DFT results

A (010) slab of Ga6P5Sb [Cm] (5.9 Å slab) was studied in LDA, where its work function equals 5.00 eV.

A neutral V_As center in ordered Ga0.25Al0.75As [I-42m] (32-site supercell) was studied in WC (remark: doubtful: the moment doesn't fit the electron count, so bands are partly filled on this k-mesh), where its net spin moment of the cell equals 0.696 μB and its largest spin moment on one atom equals 0.134 μB.

A (110) slab of Sc6S5 [C2/m] (15.5 Å slab) was studied in r2SCAN, where its mean distance to the nearest neighbour equals 2.511 Å, its distance between the film's outermost nuclei equals 14.33 Å and its shortest distance between two atoms equals 2.421 Å.

Within r2SCAN, a neutral Ge vacancy (site 3 of 3) in La2Rh3ZnGe4 [P-4m2] (30-atom cell) is found to have a density of states within about 0.4 eV of the Fermi level of 0.572 states/eV per atom.

A (100) slab of matlockite-type BaFI (6.9 Å slab) was studied in BLYP (remark: doubtful: it includes the strain energy of another functional's geometry), where its surface energy equals 0.21 J/m2.

Within r2SCAN, the (100) surface of Pd2Au2Bi [P4/mbm] (14.5 Å film) is found to have a work function of 4.80 eV.

Within r2SCAN, a (100) film of Fe5Pt5Pd2 (around 12 Å in thickness, indices relative to the ordered structure's axes) is found to have a net magnetic moment of 1.55 μB/atom.

Within r2SCAN+rVV10, a neutral Se vacancy (site 1 of 3) in ZnGa2SSe3 [P1] (35-atom cell, from the pure elements) is found to have a formation energy of 2.82 eV.

Sb substituting for O in AgNCO [P21/m] (1 in 8) was studied in RS-DDH (remark: doubtful), where its calculated widest gap near the Fermi level equals 1.900 eV.

Within HSE06, LiO [P-6m2] is found to have a calculated widest gap near the Fermi level of 3.917 eV and a calculated gap between filled and empty levels of 3.917 eV. In experiments on LiO (P63/mmc), the optical gap is 3.0 eV (powder, 295 K, UV/Vis diffuse reflectance).

Within AM05, the (10-10) surface of La3In2Ge [P-3m1] (9.3 Å film) is found to have a work function of 2.58 eV.

Within HSE06, a (010) slab of Li2ZrO3 [Cmmm] (9.5 Å slab) is found to have an electron affinity of 1.66 eV.

Within r2SCAN, a (101) slab of Ru2Al3 [I4/mmm] (12.0 Å slab) is found to have a surface energy of 2.72 J/m2.

A neutral Mn_Mg center (next to 2 Ga and 10 Mg) in Mg14MnGa [P-6m2] (48-atom simulation cell, with respect to the elemental phases) was studied in PBEsol, where its formation energy equals 1.04 eV.

Mo3ReS7Te [Pm] was studied in r2SCAN, where its density of states within about 0.4 eV of the Fermi level equals 0.242 states/eV per atom, its spin polarisation near the Fermi level equals 11.10 % and its largest spin moment on one atom equals 0.301 μB.

A neutral Al_Co center (13-fold site) in Co2Cu2Al3 [Cm] (35-site supercell) was studied in r2SCAN+rVV10, where its density of states within about 0.4 eV of the Fermi level equals 0.389 states/eV per atom, its spin polarisation near the Fermi level equals -33.34 %, its net spin moment of the cell equals 10.35 μB and its largest spin moment on one atom equals 1.464 μB.

The (001) surface of Cr3C [Pnma] (11.2 Å film) was studied in HSE06, where its calculated band gap equals 0.00 eV.

Within r2SCAN+D3(BJ), a (100) slab of Cs4RhO4 [I4/m] (4.3 Å slab) (remark: not the ground state) is found to have an ionization energy of 1.97 eV.

Within HSE06, a neutral V_H center in RbGaPH [P3m1] (36-site supercell) is found to have a calculated widest gap near the Fermi level of 0.583 eV, a calculated gap between filled and empty levels of 0.517 eV, a net spin moment of the cell of 1 μB and a largest spin moment on one atom of 0.159 μB.

A Fe_Ga center in MnGa4 [R-3m] (1 in every 24 substituted) was studied in optPBE-vdW, where its density of states within about 0.4 eV of the Fermi level equals 0.370 states/eV per atom, its spin polarisation near the Fermi level equals -3.72 %, its net spin moment of the cell equals 2.067 μB and its largest spin moment on one atom equals 2.083 μB.

Within PBEsol, a Si_As center in Zr4SnC2As [P-6m2] (1 in every 4 substituted) is found to have a substitution energy of 1.27 eV.

Within PET-OMat-S (machine-learned potential), a (100) slab of CaBe2Ge2-type ThCo2P2 (6.0 Å slab) is found to have a surface energy of 1.36 J/m2.

Within r2SCAN, a neutral V_Ge center in YCuMnGe2 [I-4m2] (25-site supercell) is found to have a mean outward shift of the defect site's first shell of neighbours of -0.214 Å and a largest shift of a host atom of 0.475 Å.

Co3In [Pm-3m] was studied in HSE06, where its density of states within about 0.4 eV of the Fermi level equals 0.338 states/eV per atom, its spin polarisation near the Fermi level equals -26.70 % and its largest spin moment on one atom equals 1.711 μB.